First-principles data

[DFT-PBEsol] AsCaHZn in R-3m: lowest optical phonon at the zone centre (negative if imaginary) = 77.39 cm⁻¹
[DFT-PBEsol] hexagonal iron monogermanide, +3% biaxial strain in the (10-10) plane: magnetic moment = 0.68 μB per atom; vs measured: unstrained FeGe (cubic B20, P213): saturation moment per atom 0.5 μB
[r²SCAN50] Mg2Zn3S2Se3 in R3m: calculated smallest direct gap = 5.366 eV
[DFT-PBEsol] BaCaSe2O6 in R-3: volume = 16.5 Å³ per atom
[DFT-PBEsol] MgSe₂Zn in P-4m2, at 2 GPa: volume = 23.4 Å³ per atom
[DFT (LDA)] ScTaO₄ (scandium orthotantalate) in I-4m2, -2.25% uniaxial strain along [001]: lowest optical phonon at the zone centre (negative if imaginary) = 110.7 cm⁻¹
[HLE17] B₂O₆SnTi in R-3 (remark: doubtful): electron effective mass = 3.13 electron masses
[DFT-r2SCAN] Cd₃PbSe₃Te in Pmm2, +3% biaxial strain in the (010) plane, other dimensions held: static dielectric constant = 11.6
[DFT-HSE06] AgAl₄ in R-3m, on the lattice of CoAl4 (remark: without LO-TO splitting): highest zone-center phonon = 429 cm⁻¹
[r²SCAN+D3(BJ)] NO₂TaZn in I4/mcm: formation energy = -1.59 eV per atom
[mBEEF] CaIn₃Pd₄ in Im-3m (remark: doubtful): energy of mixing from CaPd and InPd in the Pm-3m structure = -25.22 meV/atom
[WC] Zr2MoAu in P4/mmm: density of states within about 0.2 eV of the Fermi level = 0.790 states/eV per atom, mean Fermi velocity = 3.961 10⁵ m/s
[PBEsol+U] CaCoOS in Cmc2₁: magnetic moment = 0.00 μB per atom
[r²SCAN+D3(BJ)] Li2OsCl6 in R-3: volume = 20.8 Å³ per atom
[DFT-PBEsol] Cd₂PbRb₂Se₄ in C2/m: lowest optical phonon at the zone centre (negative if imaginary) = 35.12 cm⁻¹
[SevenNet-l3i5 (machine-learned potential)] Rb2NaLiTe2 in P-4m2: elastic constant C44 = 7.48 GPa, Poisson's ratio (Hill average) = 0.286, longitudinal speed of sound in a polycrystal = 2.693 km/s, transverse speed of sound in a polycrystal = 1.473 km/s, elastic Debye temperature = 148.1 K
[DFT-HSE06] AlGaV₆ in Pm-3, on the lattice of V6AlSn: calculated band gap = 0.00 eV
[DFT-r2SCAN] Cs₂HgPbS₄ in C2: volume = 33.6 Å³ per atom
[r²SCAN+SOC] Al₆Ga₃Hf₂Zr in Fmmm, +0.8% biaxial strain in the (001) plane: volume = 17.4 Å³ per atom
[HISS] MgZn3Se3Te in Pmm2, on the lattice of CdZn3Se3Te: calculated smallest direct gap = 2.519 eV
[DFT-PBEsol] BaNiS₃ in P6₃/mmc: lowest optical phonon at the zone centre (negative if imaginary) = 30.96 cm⁻¹
[PBEsol+DMFT] RhAl in P4/mmm, on the lattice of AgAl: calculated band gap = 0.00 eV
[PET-OMat-S (machine-learned potential)] Ruddlesden-Popper dibarium stannate in I4/mmm, -1.6% biaxial strain in the (001) plane: volume = 16.8 Å³ per atom; vs measured: unstrained Ba2SnO4 (I4/mmm): volume 16.17 Å³/atom (diffraction)
[HLE17] MgN₂Zr in R-3m, +2% biaxial strain in the (0001) plane: calculated smallest direct gap = 2.418 eV
[r²SCAN+SOC] InY₂Zn in Fm-3m, +1% biaxial strain in the (110) plane: volume = 25.1 Å³ per atom
[PET-OMAD-S (machine-learned potential)] NbSiTa in Fmmm: bulk modulus = 172 GPa
[DFT-PBEsol] IrMgPtSc in F-43m: Poisson's ratio (Hill average) = 0.401
[DFT-HSE06] B₂BaO₃S₃Zr in P1: calculated smallest direct gap = 3.509 eV
[DFT-PBEsol] MoN₃NbZr in P6₃22: density of states within about 0.4 eV of the Fermi level = 0.308 states/eV per atom, shear modulus (Hill average) = 179.6 GPa, Young's modulus (Hill average) = 452.5 GPa, elastic constant C11 = 463.8 GPa, elastic constant C12 = 241.5 GPa, elastic constant C13 = 175.9 GPa
[WC] MoNV in P4/nmm, on the lattice of TaMoN: density of states within about 0.2 eV of the Fermi level = 0.853 states/eV per atom
[LDA+SOC] AuCuInZr in F-43m, on the lattice of ZrIrCuIn: calculated band gap = 0.00 eV
[DFT-r2SCAN] IrNb in P4/mmm, -0.5% uniaxial strain along [100] (remark: without LO-TO splitting): highest zone-center phonon = 206 cm⁻¹